C11b Pd<sub>2</sub>Hf, (001) surface by r²SCAN → vacuum work function 4.5 eV
ZnAu<sub>2</sub>Zr (Fm-3m, cubic), (331) surface by r²SCAN → vacuum work function 4.4 eV
AlV<sub>2</sub>B<sub>5</sub> (R-3m, rhombohedral), (0001) surface by r²SCAN → vacuum work function 4.5 eV
B2 YMg (Pm-3m), (210) surface by r²SCAN → vacuum work function 3.3 eV
CdPdSb (F-43m, cubic), (110) surface by PBE → vacuum work function 4.5 eV
Pt<sub>2</sub>SrSb<sub>2</sub> (P4/nmm, tetragonal), (101) surface by r²SCAN → vacuum work function 3.2 eV
YSc4CO4 (I4/m), (310) surface by r²SCAN → vacuum work function 2.2 eV
LiCs<sub>4</sub>SiO<sub>4</sub> (P-4, tetragonal), (100) surface by PBE → vacuum work function 1.7 eV
CuAcSi (P6<sub>3</sub>/mmc, hexagonal), (10-12) surface by r²SCAN → vacuum work function 3.2 eV
Al<sub>12</sub>W (Im-3, cubic), (211) surface by r²SCAN → vacuum work function 4.2 eV
Pd<sub>2</sub>B (I4/mcm, tetragonal), (110) surface by PBE → vacuum work function 4.0 eV
ZrPt (Pmma), (110) surface by r2SCAN+rVV10 → vacuum work function 4.0 eV
CsCl-type RuSi, (100) surface by PBE → vacuum work function 4.6 eV
AlB2-type YB<sub>2</sub>, (20-21) surface by PBE → vacuum work function 3.2 eV
RuAcSi (P4/nmm, tetragonal), (001) surface by r²SCAN → vacuum work function 2.3 eV
hexagonal close-packed Zn, (0001) surface by r²SCAN → vacuum work function 4.1 eV [experimental value: work function 4.4 eV (single crystal, (0001) face, photoemission)]